ScIn2GaO6 in R3, no. 146 was studied in PBE, where its a-axis lattice constant equals 5.399 Å, its c-axis lattice parameter equals 14.36 Å, its volumetric mass density equals 6.049 g cm⁻³ and its mean distance to the closest neighbouring atom equals 2.067 Å.
Ta2NbVO10 in Pm, no. 6 (under uniaxial strain of +1% in the [100] direction) was studied in MACE-MPA-0 (machine-learned potential), where its volume per atom equals 14.0 Å³ per atom.
WTiO4 in Cmmm, no. 65 (+3% strain along the [010] axis, no transverse cell relaxation) was studied in PBEsol, where its computed bandgap energy equals 0.00 eV.
Within r²SCAN+D3(BJ)-ATM+SOC, a sheet of WReS2Se2 (remark: doubtful) is found to have a CBM depth below vacuum of 4.07 eV.
Ti2Mo2CN in I-4m2, no. 119 was studied in r2SCAN, where its volume per atom equals 12.7 Å³ per atom.
Within PET-OMat-S (machine-learned potential), PbMgSSe in P3m1, no. 156 is found to have a formation enthalpy of -0.81 eV per atom.
SrCaPb2O6 in I-42m, no. 121 was studied in MACE-MPA-0 (machine-learned potential), where its lowest zone-centre optic mode frequency (negative when imaginary) equals -163.1 cm-1.
MgMnSe2 in P-4m2, no. 115 was studied in r²SCANh, where its magnetic moment equals 0.00 μB/atom.
Within PBEsol, ordered Ga0.75Al0.25N in Amm2, no. 38 (P = 1.5 GPa) is found to have a hole conductivity effective mass (directional harmonic mean) of 0.440 m0.
beta-tellurium trioxide (P = 10 GPa) was studied in PET-MAD-S 1.6 (machine-learned potential) (remark: without LO-TO splitting), where its highest optical phonon frequency at Γ equals 876 cm-1.
Within PBEsol, a two-dimensional structure of SnZnSSe (uniaxial strain of -2% in the sheet plane, transverse to the shortest primitive vector) (remark: doubtful) is found to have a valence band maximum below the vacuum level of 4.85 eV.
Within r2SCAN, NbWTi2O8 in Immm, no. 71 (under uniaxial strain of +3% in the [100] direction) is found to have a volume per atom of 11.1 Å³ per atom.
Ca2TiSnO6 in P4/mmm, no. 123 was studied in BLYP, where its computed minimum direct band gap equals 3.263 eV.
Within PBE, CuPb4P3 in P-6m2 (at 1 GPa) is found to have a volume per atom of 27.1 Å³ per atom.
TiPtSSe3 in P3m1, no. 156 was studied in PBE+D3(BJ), where its volumetric mass density equals 7.035 g cm⁻³, its mean distance to the closest neighbouring atom equals 2.494 Å, its a-axis lattice constant equals 3.604 Å, its c-axis lattice parameter equals 10.74 Å and its average Ti-site bond length (6 nearest neighbors) equals 2.520 Å.
Within PBE+D3(BJ), In2Ga2AlP5 in R3m, no. 160 (P = 1.5 GPa) is found to have a hole conductivity effective mass (directional harmonic mean) of 0.227 m0.
In experiments on RuSe2 (Pa-3), the band gap is 0.9 eV. RuSe2 in Pa-3 was studied in GW (G0W0 from PBE) (remark: doubtful: the gap is so narrow that the bands may be crossed or inverted), where its computed bandgap energy equals 0.07 eV.
When unstrained BN (hexagonal, AA' stacking, P63/mmc) is measured, the highest zone-centre phonon is 1366 cm⁻¹ (Raman spectroscopy). h-boron nitride in P63/mmc, no. 194 (under uniaxial strain of +1.6% in the [11-20] direction) was studied in rev-vdW-DF2 (remark: without LO-TO splitting), where its highest optical phonon frequency at Γ equals 1325 cm-1.
BaZn2PAs in P3m1 was studied in PBEsol, where its lowest zone-centre optic mode frequency (negative when imaginary) equals 67.70 cm-1.
Within MACE-MPA-0 (machine-learned potential), yttrium scandate (YScO3) in R3c, no. 161 (with the lattice vectors of YLuO3) (remark: without LO-TO splitting) is found to have a highest optical phonon frequency at Γ of 544 cm-1.
Within PET-OMat-S+D3(BJ) (machine-learned potential), In3GaSe3S in P3m1 (at 4 GPa) (remark: without LO-TO splitting) is found to have a highest optical phonon frequency at Γ of 295 cm-1.
Cd2HgTe3 in I-4m2, no. 119 was studied in PBEsol, where its GH equals 14.03 GPa, its aggregate Young's modulus Y (VRH) equals 37.84 GPa, its single-crystal elastic constant C11 equals 64.68 GPa, its single-crystal elastic constant C12 equals 24.66 GPa, its single-crystal elastic constant C13 equals 35.97 GPa and its single-crystal elastic constant C33 equals 52.19 GPa.
Within RPBE, ordered In1.5Al0.5O3 in R3, no. 146 (remark: doubtful) is found to have a hole conductivity effective mass (directional harmonic mean) of 2.432 m0.
CoNi6Cu in P4/mmm, no. 123 (under uniaxial strain of -0.8% in the [001] direction) was studied in EAM (force field), where its E_strained − E_unstrained equals 0.280 meV/atom and its axial stress under uniaxial loading (tensile positive) equals -1.003 GPa.